First-principles data

Task: estimate the HISS result for a (11-20) slab of RbCoBiCl6 (P312, #149) (10.0 Å film).
Answer: largest spin moment on one atom 2.750 μB

Task: estimate the DFT-r2SCAN result for a (010) slab of Sr2FeTaO6 (P2_1/c, #14) (5.6 Å film) (remark: not the ground state).
Answer: largest spin moment on one atom 3.779 μB

Task: estimate the DFT-HSE06 result for a substitutional bismuth impurity at the strontium site in SrZrO3 (Pnma, #62) (1 in 8) (remark: doubtful: the result may have an error that comes from the set-up or the analysis).
Answer: largest spin moment on one atom 0.190 μB

Task: estimate the vdW-DF-cx result for a sheet of Mg2MnCl6.
Answer: largest spin moment on one atom 4.504 μB

Q: What does PBEsol+SOC give for CuSiO3 (P2_1/m, #11) (remark: not the ground state)?
A: The largest spin moment on one atom is 0.635 μB and the largest orbital moment on one atom, in size is 0.064 μB.

Task: estimate the PBEsol+SOC result for a (001) slab of GdLuO3 (Pnma, #62) (8.4 Å film).
Answer: largest spin moment on one atom 6.740 μB and largest orbital moment on one atom, in size 0.020 μB

Task: estimate the DFT-PBEsol result for a neutral cesium-site vacancy (11-fold site) in Cs2Sb (Pnma, #62) (48-atom cell) (remark: doubtful: the result may have an error that comes from the set-up or the analysis).
Answer: largest spin moment on one atom 0.027 μB

Task: estimate the B3PW91 result for ScIn2CrO6 (R3, #146).
Answer: largest spin moment on one atom 2.865 μB

Task: estimate the DFT-r2SCAN result for ilmenite-type CoTiO3.
Answer: largest spin moment on one atom 2.659 μB
Measurements on it find an ordered moment of 3.08 μB (for Co, at 1.5 K, by neutron diffraction, on a powder).

Task: estimate the DFT-r2SCAN result for a neutral F vacancy (6-fold site) in Cs2KZrOF5 (I4mm) (30-atom cell).
Answer: largest spin moment on one atom 0.055 μB

Q: What does r2SCAN+D3(BJ) give for a substitutional gold impurity at the tungsten site in 2H-WS2 (1 in 8)?
A: The largest spin moment on one atom is 0.434 μB.

Q: What does DFT-r2SCAN give for NaRuF6 (R-3, #148) (remark: doubtful: it relaxed to a cell whose proportions differ from the given one's by over 8%)?
A: The largest spin moment on one atom is 2.190 μB.